DFT results

According to PET-MAD-S 1.6 (machine-learned potential), GeBiGaSe4 (I-4m2) has an average volume per atom of 24.7 Å³ per atom.
At the DFT-HSE06 level, ScNbO4 (P-4m2) (at 6 GPa) shows a calculated minimum direct band gap of 3.666 eV. In experiments on ScNbO4 (monoclinic wolframite-type, P2/c) at ambient pressure, the band gap is 4.8 eV (powder, UV-vis diffuse reflectance).
At the PBEsol+D3(BJ) level, tetragonal MgSnO2 (I4mm) shows an average volume per atom of 16.5 Å³ per atom.
At the DFT-PBE level, Li3AuB4C4 (P2/m) shows an average volume per atom of 8.7 Å³ per atom.